Calculated properties

crystal	space group	measured	functional	result
Co1 Mn1 Pt1 Si1	No. 216	-	r2SCAN	density 10.75 g/cm³; E_hull (compound itself excluded from the hull) 110 meV/atom; cohesive energy 5.09 eV/atom; N(E_F) 0.15 per eV per atom
Ba2NBr	R-3m	-	the RPA on the volume (on PBEsol's orbitals)	volume in the random-phase approximation 29.02 Å^3/atom
Cs1 I1 O3	No. 31	Cs1 I1 O3 (R3m): band gap 4.2 eV (powder)	HSE06	calculated minimum vertical gap between the valence and conduction bands 4.23 eV
F1 O2 Ta1	No. 51	-	r2SCAN	density 6.43 g/cm³; cohesive energy 6.85 eV/atom
Li2 Pa1 Se3	No. 71	-	r²SCAN+rVV10	density 5.83 g/cm³; E_hull (compound itself excluded from the hull) -17 meV/atom; cohesive energy 4.57 eV/atom
Co2 U1	No. 227	volume 14.16 Å³/atom (diffraction)	r2SCAN	cell volume per atom 14 Å^3/atom
Ho2 S3	No. 148	-	r2SCAN	cell volume per atom 26 Å^3/atom
As1 Ge4 P1 S4	No. 12	-	r²SCAN+rVV10	net magnetic moment μ 0.0 μ_B/atom
C1 Li5 Se2	No. 12	-	PBEsol	density 2.66 g/cm³
Hf1 Te1 Ti1	No. 129	-	r²SCAN+rVV10	density 8.55 g/cm³; E_hull (compound itself excluded from the hull) 31 meV/atom; cohesive energy 5.26 eV/atom; N(E_F) 0.53 per eV per atom
Cs3MnO4	I-42m	-	PBE	highest magnetic moment on any atom 1.38 μB; saturation magnetization 0.00 T; min(E_non-FM) − E_FM -1 meV per magnetic atom
Cd1 Cl1 O2 Tl1	No. 12	-	HSE06	calculated minimum vertical gap between the valence and conduction bands 0.95 eV; density 6.90 g/cm³; E_hull (compound itself excluded from the hull) 117 meV/atom